First-principles data

## K2PbSnGeSe4 (space group Cm)
GGA-PBEsol results
median optical transition energy: 3.396 eV

## RhCo6Pt (space group P-6m2)
TPSS results
total magnetic moment per atom: 1.42 Bohr magnetons per atom

## In2TeSe (space group P-6m2)
vdW-DF2 results
remark: without LO-TO splitting
maximum zone-center phonon frequency (no LO-TO splitting): 183 cm-1

## LuTaSe4 (space group P2/c), at 2 GPa
HSE results
calculated electronic band gap: 1.11 eV

## TiCoSi (space group Pnma), +1% strain applied along the [100] axis
CHGNet 0.3.0 (machine-learned potential) results
mean atomic volume: 13.2 A^3/atom

## AgBC4N4 (space group P-43m)
GGA-PBEsol results
VRH shear modulus G: 4.30 GPa
E_VRH: 12.48 GPa
elastic modulus C11: 45.70 GPa
elastic modulus C12: 40.90 GPa
elastic modulus C44: 6.35 GPa

## chalcopyrite silver aluminium telluride
DFT-LDA results
mean atomic volume: 29.1 A^3/atom
measured: volume 29.31 Å³/atom (diffraction)

## Ti2IrAl5 (space group C2/m)
HISS results
Θ_D (elastic): 501.1 K

## BiHfZr2N4 (space group P2/m)
HSE results
mean atomic volume: 13.2 A^3/atom

## Ag2Al2S2TeSe (space group P1), P1 order with 50% unlike pairs
PET-OMat-S (machine-learned potential) results
E_rel (reference: P1 ordering, 67% unlike pairs): 154.1 meV atom⁻¹

## MgGa (space group C2/m)
PET-OMat-S (machine-learned potential) results
remark: doubtful: it relaxed to a cell whose proportions differ from the given one's by over 8%
formation energy from the elements: -0.12 eV per atom
measured: MgGa (I41/a): formation enthalpy -21.07 kJ/mol (derived from measured fusion and liquid mixing enthalpies, fusion and mixing calorimetry)

## Cd3AsCl3 (space group Pm)
DFT-LDA results
average electron effective mass: 0.15 mₑ

## BAl3N2As2 (space group Cmm2)
vdW-DF-cx results
mean atomic volume: 14.1 A^3/atom

## Y3Cu4Ge4 (space group Immm), -1.5% strain applied along the [001] axis
HSE results
elastic strain energy: 2.478 meV atom⁻¹
uniaxial stress σ (positive in tension): -3.082 GPa

## CoGa2O6 (space group Pnnm), constrained to the IrGa2O6 lattice
GGA-PBEsol results
total magnetic moment per atom: 0.33 Bohr magnetons per atom

## Mg4SSe3 (space group Amm2), +1.2% biaxial strain in the (001) plane
GLLB-SC results
calculated minimum direct band gap: 5.001 eV